Computed values

Within r2SCAN meta-GGA, AlTi3C4 (Pm-3m, #221) is found to have a modulus of rigidity (G) of 155 GPa and an E-modulus of 385 GPa. Within r2SCAN meta-GGA, Aurivillius-phase bismuth calcium niobate is found to have a modulus of rigidity (G) of 57 GPa and an E-modulus of 137 GPa. Within r2SCAN+rVV10, CuRbTe3 (P2_1/c, #14) is found to have a modulus of rigidity (G) of 6 GPa and an E-modulus of 17 GPa. Within r2SCAN+U, Ti2AlO5 (Cmcm, #63) is found to have a modulus of rigidity (G) of 83 GPa and an E-modulus of 219 GPa. Within r2SCAN meta-GGA, A15 PtNb3 is found to have a modulus of rigidity (G) of 87 GPa and an E-modulus of 231 GPa. Zr2GeAsTe2 (P-4m2, #115) was studied in r2SCAN+D4, where its modulus of rigidity (G) equals 32 GPa and its E-modulus equals 78 GPa. Within DFT-LDA, V8C7 (P4_332, #212) is found to have a modulus of rigidity (G) of 205 GPa and an E-modulus of 496 GPa. CuRbO (I4/mmm, #139) was studied in r2SCAN meta-GGA, where its modulus of rigidity (G) equals 12 GPa and its E-modulus equals 33 GPa. SrZn2Sb2 (P-3m1) was studied in r2SCAN meta-GGA, where its modulus of rigidity (G) equals 19 GPa and its E-modulus equals 51 GPa. pyrochlore neodymium zirconium oxide was studied in r2SCAN meta-GGA, where its modulus of rigidity (G) equals 94 GPa and its E-modulus equals 240 GPa. In experiments on it, the shear modulus is 86 GPa (powder) and the Young's modulus is 219 GPa (powder). Ti5C4O (R-3m, #166) was studied in r2SCAN meta-GGA, where its modulus of rigidity (G) equals 171 GPa and its E-modulus equals 417 GPa. Ca3CuNi4S8O32 (P-1, #2) was studied in r2SCAN+U, where its modulus of rigidity (G) equals 38 GPa and its E-modulus equals 96 GPa. MoWCr2Ba4O12 (R-3m, #166) was studied in r2SCAN meta-GGA, where its modulus of rigidity (G) equals 95 GPa and its E-modulus equals 238 GPa. PtTi6Sb (Pm-3, #200) was studied in r2SCAN meta-GGA, where its modulus of rigidity (G) equals 73 GPa and its E-modulus equals 187 GPa. metallic lead (Fm-3m, #225) was studied in r2SCAN meta-GGA, where its modulus of rigidity (G) equals 11 GPa and its E-modulus equals 29 GPa. When it is measured, the shear modulus is 5.5 GPa (typical value) and the Young's modulus is 16 GPa (fcc, 298 K). Within GGA-PBEsol, Zr2SiAs3 (P-4m2, #115) is found to have a modulus of rigidity (G) of 67 GPa and an E-modulus of 170 GPa. TmYO4 (Cm, #8) was studied in r2SCAN meta-GGA, where its modulus of rigidity (G) equals 62 GPa and its E-modulus equals 165 GPa. Within r2SCAN meta-GGA, SrSmAl3O7 (Cmm2) is found to have a modulus of rigidity (G) of 60 GPa and an E-modulus of 155 GPa. Within r2SCAN meta-GGA, Mn6ScGe6 (P6/mmm, #191) is found to have a modulus of rigidity (G) of 101 GPa and an E-modulus of 244 GPa. Ba3Lu2O6 (Cmce) was studied in r2SCAN meta-GGA, where its modulus of rigidity (G) equals 42 GPa and its E-modulus equals 110 GPa. MnScGe (P-62m, #189) was studied in r2SCAN meta-GGA, where its modulus of rigidity (G) equals 65 GPa and its E-modulus equals 158 GPa. Within r2SCAN meta-GGA, Ga3AgY3 (C2/m, #12) is found to have a modulus of rigidity (G) of 46 GPa and an E-modulus of 116 GPa. Within r2SCAN meta-GGA, ZnAu2Mg3 (P-3m1, #164) is found to have a modulus of rigidity (G) of 29 GPa and an E-modulus of 77 GPa. Within r2SCAN meta-GGA, PbNbHf2 (P4/mmm, #123) is found to have a modulus of rigidity (G) of 54 GPa and an E-modulus of 141 GPa.